Simulation summary

PaP2 [P4/nmm] by DFT-r2SCAN -> formation energy from the elements -1.16 eV/atom
Bi2U3N2 [I4/mmm] by DFT-r2SCAN -> cell volume per atom 22.4 Å³/atom
S2Br4O3 [P-1] by r2SCAN+D4 -> calculated density 3.02 g cm⁻³, ΔE vs. competing phases 35 meV/atom
Os3LuB2 [P6/mmm] by DFT-PBE -> formation energy from the elements -0.31 eV/atom
Mg2Zn2TeSe3 [Fmm2] by HSEsol -> theoretical VBM–CBM gap 2.54 eV
Tl2HgGeTe4 [I-42m] by HSE06 with spin-orbit coupling -> theoretical VBM–CBM gap 0.33 eV
SnHgAg2Se4 [I222] by r2SCAN+rVV10 -> cell volume per atom 25.9 Å³/atom [experiment: SnHgAg2Se4 (Pmn21): volume 27.13 Å³/atom (diffraction)]
Co2Sr2O5 [Pbam] by PBE+U -> formation energy from the elements -2.01 eV/atom
Ti3Na2O7 [P2_1/m] by r2SCAN+rVV10 -> net spin moment 0.00 Bohr magnetons per atom
Pb2GaCl7 [Pmn21] by r2SCAN+rVV10 -> calculated density 4.26 g cm⁻³, ΔE vs. competing phases 15 meV/atom, atomization energy per atom 3.26 eV/atom
LaCoB [P4/nmm] by r2SCAN+rVV10 -> maximum local magnetic moment 0.08 Bohr magnetons, μ0M 0.09 T, absolute DOS spin polarization at EF 3 %, energy gain of the FM state over the most stable alternative spin configuration 19 meV per magnetic atom
CrMn2Br2Cl4 [Pnnm] by a study of an altermagnet's splitting in HSE06 (with r2SCAN+U+rVV10's k-mesh correction) -> HSE06 mean altermagnetic band splitting 0.168 eV
Li2SeCl6 [P4_2/mnm] by r2SCAN+rVV10 -> cell volume per atom 21.4 Å³/atom
K4Te2CO3 [P-6m2] by DFT-HSE06 -> theoretical VBM–CBM gap 2.08 eV
MgZnGe2P4 [I-4] by r2SCANh -> theoretical VBM–CBM gap 2.07 eV
BiSrO2Br [C2/m] by DFT-PBE -> formation energy from the elements -1.92 eV/atom
T-phase FeBiO3 by DFT-HSE06 -> theoretical VBM–CBM gap 2.77 eV
AlPt2Sc2 [P4/mbm] by DFT-r2SCAN -> calculated density 9.24 g cm⁻³, atomization energy per atom 5.72 eV/atom, total density of states (TDOS) at EF 0.745 per eV per atom
LaTi(BO3)2 [P-1] by DFT-r2SCAN -> theoretical lowest direct bandgap 0.97 eV
LiRhF4 [C2/m] by r2SCAN+rVV10 -> formation energy from the elements -2.28 eV/atom
Re2ScO6 [P2_1/c] by DFT-PBE -> formation energy from the elements -2.08 eV/atom
VBrF [R-3m] by r2SCAN+rVV10 -> formation energy from the elements -2.01 eV/atom
NiThSi (110) surface [I4_1md], ISPIN = 1 by DFT-r2SCAN -> work function φ 3.52 eV
NbMn2CoO6 [R3] by DFT-r2SCAN -> calculated density 5.48 g cm⁻³, atomization energy per atom 5.60 eV/atom
Li2Y3Al9 [Immm] by DFT-PBE -> cell volume per atom 19.3 Å³/atom
SiAs2 [P-42m] by r2SCAN+rVV10 -> net spin moment 0.00 Bohr magnetons per atom
Ca5Ba4P6 [P31m] by r2SCAN+rVV10 -> formation energy from the elements -1.32 eV/atom
ZrAc2S5 [Pbam] by DFT-r2SCAN -> theoretical lowest direct bandgap 0.62 eV
Na2H3F5 [Amm2] by DFT-HSE06 -> formation energy from the elements -2.19 eV/atom
BaSc2O4 [Cmcm] by DFT-r2SCAN -> calculated density 5.12 g cm⁻³, ΔE vs. competing phases 88 meV/atom, atomization energy per atom 6.58 eV/atom
Be3Tl2S4 [Ibam] by DFT-HSE06 -> theoretical lowest direct bandgap 1.87 eV
CeBa3S7 [Imm2] by DFT-HSE06 -> theoretical VBM–CBM gap 2.07 eV